Computed values

r2SCAN predicts that TiNb3C4 (space group Cmmm, #65) has a volume of 11.0 Å³ per atom. r2SCAN gives a La2Ni4ZnSi3(112) slab (space group P-4m2, #115) an adsorption energy of whole H2O in r2SCAN of -0.82 eV. RPBE predicts that the (201) surface of RuNbO4 (space group C2/m) (slab: large) has an adsorption energy of H by RPBE of -0.319 eV. HSE06 predicts that InS (indium monosulfide) (space group Pnnm, #58) has a theoretical band gap of 2.53 eV. Experimentally, it has a band gap of 1.9 eV (single crystal, 300 K, optical measurements). HSE06 gives SiCCl3F3 (space group C2/m, #12) a volume of 29.3 Å³ per atom. r2SCAN gives Ba3Pt4As4 (space group Immm) a net moment of 0.00 μB per atom. r2SCAN predicts that a KTa2Nb2O6(001) slab (space group P4/mmm, #123) has a work function of 1.93 eV. r2SCAN predicts that a ScIn3Al8Sb12(101) slab (space group P1, #1) has a surface energy of 0.57 J/m². r²SCAN+rVV10 predicts that a B_i center in Hg2ZnTe3 (space group Cc, #9) has a binding energy of one added B atom of -3.09 eV, a volume that one added B atom takes up of 9.0 Å³ and a change of the cell's net moment with one B atom added of 0.00 μB. r²SCAN+rVV10 gives Ba2AuBi (space group Fm-3m, #225) a theoretical band gap of 0.69 eV. r2SCAN predicts that CeCo9Si4 (space group I4/mcm, #140) has a bulk modulus of 194 GPa. r2SCAN predicts that a Nb3Pd(113) slab (space group Cmmm, #65) has a surface energy of 2.27 J/m². an independent-particle absorption spectrum with spin-orbit coupling (r²SCAN, with HSE06's shift) predicts that chalcopyrite MgSiP2 (space group I-42d) (gap: HSE06, wavelength: 589, thickness: 500) has a theoretical height of the onset of absorption above the band gap with spin-orbit coupling of 0.89 eV, a refractive index at 589 nm with spin-orbit coupling of 3.01 and a birefringence at 589 nm with spin-orbit coupling of 0.044. r²SCAN+U predicts that Ba3FeSbO7 (space group Cmcm, #63) has a net moment of 0.00 μB per atom. r2SCAN predicts that a V6CoSi(210) slab (space group Pm-3, #200) (without spin polarization) has a surface energy of 2.81 J/m². r2SCAN predicts that HfZnAl2 (space group P4/mmm, #123) has a mean energy of a set of vacancies of 1.48 eV.